rock-salt lanthanum monophosphide by HSEsol → volume 27.1 Å³ per atom [observed: volume = 27.34 Å³/atom (diffraction)]
rock-salt PbTe in Fm-3m by r2SCAN → volume 35.0 Å³ per atom [observed: volume = 33.61 Å³/atom (298 K, diffraction)]
ZnSeO3 in Pbca by SCAN → volume 13.4 Å³ per atom [observed: volume = 13.40 Å³/atom (diffraction)]
KAsSe2 in Cc by r2SCAN → volume 32.0 Å³ per atom [observed: KAsSe2 (P1): volume = 30.79 Å³/atom (diffraction)]
lithium perchlorate in Pnma by MS2 → volume 11.9 Å³ per atom [observed: volume = 11.91 Å³/atom (173 K, diffraction)]
KIn(TeO3)2 in Pnma by r2SCAN → volume 16.3 Å³ per atom [observed: volume = 16.01 Å³/atom (298 K, diffraction)]
Heusler alloy Ru2TiGe by r2SCAN0 → volume 13.4 Å³ per atom
sulvanite copper niobium selenide by vdW-DF3-opt2 → volume 22.2 Å³ per atom
tetragonal WSi2 in I4/mmm by B3LYP → volume 13.8 Å³ per atom [observed: volume = 13.48 Å³/atom (diffraction)]
cubic perovskite barium zirconium oxide by BEEF-vdW → volume 15.2 Å³ per atom [observed: volume = 14.73 Å³/atom (diffraction)]
monoclinic neodymium(III) phosphate by HSE06 → volume 12.3 Å³ per atom [observed: volume = 12.14 Å³/atom (diffraction)]
Pb2MnO4 in P-421c by r2SCAN0 → volume 14.9 Å³ per atom [observed: volume = 14.98 Å³/atom (diffraction)]
LiAl(PO4)(OH) in P-1 by r2SCANh → volume 8.9 Å³ per atom [observed: volume = 8.90 Å³/atom (diffraction)]
antifluorite diberyllium carbide by SCAN → volume 6.7 Å³ per atom [observed: volume = 6.77 Å³/atom (diffraction)]
orthorhombic tritantalum pentanitride by MS2 → volume 12.7 Å³ per atom [observed: volume = 12.82 Å³/atom (diffraction)]
chalcopyrite silver aluminum ditelluride by r2SCAN+rVV10 → volume 30.2 Å³ per atom [observed: volume = 29.31 Å³/atom (diffraction)]
LiBaF3 in Pm-3m by BLYP → volume 13.6 Å³ per atom
Ba3Sr2Ti5O15 in C2/m by r2SCAN → volume 12.4 Å³ per atom
α-BeCl2 in Ibam by r2SCAN → volume 23.8 Å³ per atom [observed: volume = 22.58 Å³/atom (diffraction)]
orthorhombic lanthanum scandium oxide in Pnma by optB86b-vdW → volume 13.3 Å³ per atom [observed: volume = 13.31 Å³/atom (diffraction)]
Bi2CdS4 in C2/m by r2SCAN+rVV10 → volume 24.4 Å³ per atom
manganese distannide in I4/mcm by r2SCAN → volume 21.6 Å³ per atom [observed: volume = 19.94 Å³/atom (157 K, diffraction)]
Ba3MgSb2O9 in P63/mmc by r2SCAN+rVV10 → volume 14.2 Å³ per atom [observed: volume = 14.21 Å³/atom (diffraction)]
antimonic oxide in C2/c by PBE → volume 12.1 Å³ per atom [observed: volume = 11.37 Å³/atom (diffraction)]
La3CuGeSe7 in P63 by BLYP → volume 28.1 Å³ per atom [observed: volume = 25.46 Å³/atom (diffraction)]
inverse spinel cobalt gallate in Imma by r2SCANh → volume 10.1 Å³ per atom
paraelectric caesium dihydrogen phosphate by optB86b-vdW → volume 14.2 Å³ per atom [observed: volume = 14.67 Å³/atom (diffraction)]
Ba3InS4Cl in I4/mcm by r2SCAN+D3 → volume 27.9 Å³ per atom [observed: volume = 27.93 Å³/atom (296 K, diffraction)]
D022 TaPd3 in I4/mmm by PET-OMATPES (a learned potential that was trained on r2SCAN), at its own relaxed structure and not DFT's → volume 15.2 Å³ per atom [observed: volume = 15.01 Å³/atom (diffraction)]
MgFe2O4 in Imma by PBE → volume 10.6 Å³ per atom [observed: MgFe2O4 (P4122): volume = 9.98 Å³/atom (diffraction)]
uranium disilicide in I41/amd by MACE-MPA-0 (a learned potential that was trained on PBE), at its own relaxed structure and not DFT's → volume 17.9 Å³ per atom [observed: volume = 18.14 Å³/atom (diffraction)]
Re2P in Pnma by PBEsol, at 300 K with vibrations, on the crystal relaxed again in that → volume 13.6 Å³ per atom [observed: volume = 13.62 Å³/atom (diffraction)]